When monoclinic Fe$_4$GeAs$_3$ (Pm, #6) is calculated with DFT (r2SCAN), the E$_{form}$ is -0.05 eV/atom. When YIn2Sn (P4/mmm) is calculated with DFT (r2SCAN), the E$_{form}$ is -0.50 eV/atom. We ran DFT (r2SCAN) on orthorhombic Sc$_6$Mg$_5$Sn (Cmmm, #65) and found that its E$_{form}$ is -0.18 eV/atom. We ran r2SCAN+U on triclinic GaTiF$_6$ (P$\bar{1}$, #2) and found that its E$_{form}$ is -3.30 eV/atom. We ran HSEsol on Cu12Nb4Te15Se (R3m) and found that its E$_{form}$ is -0.41 eV/atom. As measured, As4Se4 (monoclinic, P21/c) has a formation enthalpy of -154 kJ/mol (298.15 K). We ran r2SCAN+D4 on orthorhombic arsenic monoselenide (Pbcn, #60) and found that its E$_{form}$ is -0.10 eV/atom. We ran DFT (r2SCAN) on LiHgAsO4 (Cmcm) and found that its E$_{form}$ is -1.33 eV/atom. When cubic Gd$_3$Sn (Pm$\bar{3}$m, #221) is calculated with DFT (r2SCAN), the E$_{form}$ is -0.54 eV/atom. When hexagonal scandium monotelluride (P6$_3$/mmc, #194) is calculated with DFT-PBEsol, the E$_{form}$ is -1.22 eV/atom. When Cu2GaBO4 (I-4) is calculated with DFT (r2SCAN), the E$_{form}$ is -1.48 eV/atom. We ran DFT (r2SCAN) on Ti2Sn3O10 (Cmm2) and found that its E$_{form}$ is -2.42 eV/atom. When orthorhombic Sm$_3$Pd$_2$Ge$_3$ (Cmcm, #63) is calculated with DFT (r2SCAN), the E$_{form}$ is -1.01 eV/atom. We ran r2SCAN+rVV10 on tetragonal CaMn$_2$F$_6$ (P4$_2$/mnm, #136) and found that its E$_{form}$ is -3.33 eV/atom. We ran r2SCAN+rVV10 on cubic KNa$_2$Sb (Fm$\bar{3}$m, #225) and found that its E$_{form}$ is -0.59 eV/atom. When tetragonal Pt$_8$Te (I4/mmm, #139) is calculated with DFT (r2SCAN), the E$_{form}$ is 0.03 eV/atom. We ran DFT (r2SCAN) on TiRu4Al3 (Im-3m) and found that its E$_{form}$ is -0.78 eV/atom. We ran DFT (r2SCAN) on KCu4AsS4 (P21) and found that its E$_{form}$ is -0.47 eV/atom. When TiBe8Sn7As12P4 (P1) is calculated with r2SCANh, the E$_{form}$ is -0.28 eV/atom. When alpha-NaFeO2-type SrHfN$_2$ (non-spin-polarized) is calculated with DFT (r2SCAN), the E$_{form}$ is -1.60 eV/atom. We ran DFT (r2SCAN) on Ag16Mg8ScGa7F56 (C2/m) and found that its E$_{form}$ is -2.61 eV/atom. When rhombohedral Na$_2$UTiO$_6$ (R3, #146) is calculated with DFT (r2SCAN), the E$_{form}$ is -2.95 eV/atom. When triclinic Sr$_8$Ta$_{15}$SbO$_{48}$ (P1, #1) is calculated with r2SCANh, the E$_{form}$ is -3.23 eV/atom. When orthorhombic ZnAlON (Pca2$_1$, #29) is calculated with r2SCAN+rVV10, the E$_{form}$ is -1.73 eV/atom. In the lab, WO3 (P21/c) shows a formation enthalpy of -842.9 kJ/mol, or -2.184 eV/atom. When tetragonal tungsten(VI) oxide (P4/nmm, #129) is calculated with DFT (r2SCAN), the E$_{form}$ is -2.30 eV/atom.